Calculated properties

NbSiAs (P4/nmm)
functional: PET-MAD-S 1.6 (machine-learned potential)
atomic volume: 16.2 Å3/atom
measured: volume = 16.04 Å³/atom (diffraction)

BN, C substituting for N in a sheet, 1 in 16
functional: PBEsol
EA: 5.00 eV

CaPbS2 (R-3m), Sc substituting for Ca, 1 in 7
functional: PW91
remark: doubtful: it includes the strain energy of another functional's geometry
substitution energy E_sub: 1.35 eV

ordered W₀.₂₅Mo₀.₇₅S₁.₂₅Se₀.₇₅ (Cm, monoclinic), Sb_Mo defect (site 1 of 3), 1 in 6
functional: PBE+D3(BJ)
a: 25.11 Å
cell length b: 3.274 Å
lattice parameter c: 5.670 Å
average distance from the dopant site to its 6 nearest neighbors: 2.606 Å
relative change in volume per atom: 3.826 %

rutile MgF2 (P42/mnm), (001) surface, 7.5 Å film
functional: r2SCAN
ionization potential (IP): 8.16 eV

Cd2SeTe (P3m1)
functional: PBEsol
atomic volume: 31.1 Å3/atom

WTaSSe₃ (P3m1, trigonal), neutral V_Ta defect, 24-atom cell
functional: LDA
density of states within about 0.4 eV of the Fermi energy: 0.233 states/eV per atom

Al₄GeO₈ (C2/m, monoclinic)
functional: HSE06@PBE
calculated smallest direct gap: 5.595 eV

InPt₆Sb (P4/mmm, tetragonal), neutral V_In defect, 32-atom cell, from the pure elements
functional: PBEsol
remark: doubtful: it includes the strain energy of another functional's geometry
formation energy: 3.37 eV

Cd₃Se₂Te (Cmc2₁, orthorhombic), neutral V_Te defect, 36-atom cell, from the pure elements
functional: LDA
remark: doubtful: it includes the strain energy of another functional's geometry
formation energy: 3.35 eV

antifluorite lithium sulfide (Fm3̄m, cubic), Cd_Li defect, 1 in 32
functional: PBE
total spin magnetic moment of the cell: 0.999 μB
highest spin moment of any atom: 0.214 μB

ordered Sn₀.₂₅Ge₀.₇₅ (Pmn2₁, orthorhombic), B_Ge defect (next to 4 Ge), 4.17% B
functional: LDA
a: 4.059 Å
cell length b: 8.182 Å
lattice parameter c: 5.791 Å
average distance from the dopant site to its 4 nearest neighbors: 2.119 Å
relative change in volume per atom: -3.365 %

Ta₆Ti (R3̄, rhombohedral)
functional: PBEsol
atomic volume: 17.5 Å3/atom

cuprite cuprous oxide, (111) facet, 10.0 Å film
functional: PBE
EA: 4.36 eV
measured: Cu2O (Pn-3m): electron affinity = 3.1 eV (approximate value)

rock-salt HfC (Fm-3m)
functional: LDA
atomic volume: 12.0 Å3/atom

WCrB₂ (Amm2, orthorhombic)
functional: WC
calculated energy band gap: 0.00 eV

chalcopyrite AgGaS2 (I-42d), (110) surface, 4.0 Å film
functional: LDA
EA: 3.99 eV

NiCuLa₄O₈ (Cmmm, orthorhombic)
functional: WC
highest spin moment of any atom: 0.414 μB

4H-silicon carbide, P_Si defect (site 1 of 2), 1 in 16
functional: PET-OMAD-S (machine-learned potential)
substitution energy E_sub: 0.79 eV

In2GaAl2P5 (Cm), (010) surface, 8.0 Å film
functional: PBE
calculated energy band gap: 1.42 eV

CoCuSn (P63/mmc), (11-20) surface, 4.2 Å film
functional: SevenNet-0 (machine-learned potential)
surface energy: 0.50 J m⁻²

ordered In₀.₂Ga₀.₄Al₀.₄Sb (Cm, monoclinic), neutral Al_Ga defect (site 2 of 2), 30-atom cell, from the pure elements
functional: PET-OMAD-S (machine-learned potential)
formation energy: 0.01 eV

NbOSe (P6₃mc, hexagonal), two-dimensional structure, 1 layer
functional: PBE+D3(BJ)
density of states within about 0.2 eV of the Fermi energy: 1.217 states/eV per atom

SnTiSr₂O₆ (Fm3̄m, cubic)
functional: revPBE
atomic volume: 13.4 Å3/atom